With HSE06, we obtain for the Co$_{3}$PdNi$_{2}$ (11-20) surface (P3m1) (7.6 Å film) (remark: doubtful) a workfunction of 4.3 eV. With HSE06, we obtain for the Sr$_{2}$Zn$_{2}$GeSn (11-20) surface (P-6m2) (8.9 Å film) (remark: doubtful: this k-mesh is coarse for a metal) a conduction band minimum below the vacuum level of 3.0 eV. Calculations on ScHCl (R-3m) with r2SCAN yield a DOS within ~0.2 eV of E$_{F}$ of 0.197 states/eV per atom. With r2SCAN, we obtain for neutral interstitial Pd in Rb$_{2}$PdF$_{3}$Cl (Amm2) (28-atom cell) a largest displacement of a host atom of 0.383 Å. Calculations on the ZrAsS (100) surface (Immm) (3.6 Å film) with r2SCAN+SOC yield a workfunction of 3.9 eV. With PBEsol+DMFT, we obtain for the Rh$_{7}$Pt$_{2}$ (0001) surface (P-31m) (6.6 Å film) a maximum PM-phase persistent d-shell moment of 0.254 μ_B, a largest unscreened (instantaneous) d-shell local moment of 1.340 μ_B and a quasiparticle mass enhancement of 1.288. With MACE-MPA-0 (machine-learned potential), we obtain for ZnBa2CuO4 (P4/mmm) a cell volume per atom of 18 Å3/atom. Calculations on Ti$_{4}$GeC$_{2}$Bi (P-6m2) with r2SCAN yield a DOS within ~0.2 eV of E$_{F}$ of 0.549 states/eV per atom. With HSE06, we obtain for the LaBi$_{2}$Sb$_{2}$ (100) surface (Cmcm) (4.5 Å film) a calculated bandgap energy of 0.0 eV. With r2SCAN, we obtain for substitutional Si on the O site in ilmenite-type lithium niobate (1 in 24) a calculated largest spacing between adjacent energy levels near the Fermi level of 2.430 eV and a calculated highest occupied to lowest unoccupied eigenvalue gap of 0.991 eV. Experiment gives undoped LiNbO3 (R3c) a band gap of 3.95 eV (optical absorption). Calculations on the Cu2CeSi2(100) surface (I4/mmm) (4.0-Å-thick slab) with r2SCAN+D4 yield a DOS within ~0.2 eV of E$_{F}$ of 1.987 states/eV per atom. With r2SCAN, we obtain for the (110) surface of TiNb2C2 (C2/c) (13.3 Å film) a workfunction of 3.6 eV. Calculations on a (110)-cut slab of LaCu$_{2}$SnSb (about 9 Å thick ({100} on the underlying tetragonal axes), with Ag for the outermost Cu) with r2SCAN yield a workfunction of 3.9 eV. With r2SCAN, we obtain for the Pt$_{2}$Cu$_{3}$ (110) surface (P4$_{2}$/m) (8.2 Å film) a surface formation energy of 2.0 J m-2. Calculations on the tetragonal yttrium oxychloride (100) surface (P4/nmm) (9.7 Å film) with optB88-vdW yield an IP of 6.0 eV. With PBEsol, we obtain for a neutral Ti interstitial in Ti3FeS6 (P-31c) (40-atom cell, from the pure elements) an E$_{form}$ of -2.4 eV.